| Formula | Space group | Theory | Remark | V/N [Å3/atom] | measured |
|---|---|---|---|---|---|
| hexagonal radium oxide (RaO) | P63/mmc | DFT-HSE06 | - | 22.5 | - |
| hexagonal Al3RhNb2 | P63/mmc | PET-OMat-S (machine-learned potential) | - | 15.7 | - |
| monoclinic BeSnPBi | Cc | MACE-MPA-0 (machine-learned potential) | - | 24.9 | - |
| tetragonal ordered Mg0.5Zn0.5Ge0.5Si0.5As2 | I-4 | PBEsol+D3(BJ) | - | 22.3 | - |
| orthorhombic Ga5NPAs3 | Imm2 | MACE-MPA-0+D3(BJ) (machine-learned potential) | - | 19.6 | - |
| orthorhombic GaNi2Y2 | Immm | PET-OMat-S (machine-learned potential) | - | 18.6 | - |
| rhombohedral ordered Ba3Mo1.5W0.5O9 | R3 | DFT-r2SCAN | - | 14.8 | - |
| tetragonal CoMn8 | I4/mmm | DFT-PBEsol | not the ground state; doubtful | 10.3 | - |
| orthorhombic MgCa7C16 | Fmmm | DFT-PBEsol | - | 16.3 | - |
| Ba2RuAlO6 | Fm-3m | MACE-MPA-0 (machine-learned potential) | not the ground state | 12.7 | - |
| monoclinic IrCo3Ti4Ge4 | Pm | DFT-r2SCAN | - | 14.0 | - |
| HgMg2Te2Se | P3m1 | DFT-PBEsol | - | 31.6 | - |
| tetragonal ordered Sr0.5Ca0.5Mg2Ag4 | P4/mmm | DFT-r2SCAN | - | 20.8 | - |
| RbKOsO2F4 | Cm | SevenNet-0 (machine-learned potential) | - | 16.5 | - |
| RaCd2Sb2 | P-3m1 | DFT-r2SCAN | - | 34.1 | - |
| orthorhombic CoW3Mo2Ta6 | Immm | DFT-HSE06 | - | 16.3 | - |
| tetragonal Al6Ta | I4/mmm | r²SCAN+SOC | - | 16.2 | - |
| monoclinic Ni2Pd2Pt2Fe4CoMn | Pm | MACE-MPA-0 (machine-learned potential) | - | 13.3 | - |
| tetragonal Sn2Ta | I4/mcm | SOGGA | - | 21.6 | Sn2Ta (Fddd): volume 22.04 Å³/atom (diffraction) |
| monoclinic Sc6ON4 | C2/m | DFT-HSE06 | - | 12.4 | - |
| monoclinic ordered Tl2CSe0.5S2.5 | C2 | DFT-PBEsol | - | 24.1 | - |
| SrCe2Au6Ge6 | Fmmm | SevenNet-l3i5 (machine-learned potential) | - | 21.4 | - |
| cubic ordered MnRuRhSi0.75Ge0.25 | P-43m | PET-OMat-S (machine-learned potential) | - | 13.3 | - |
| monoclinic CuAuCs2Se2 | C2/m | DFT-r2SCAN | - | 38.4 | - |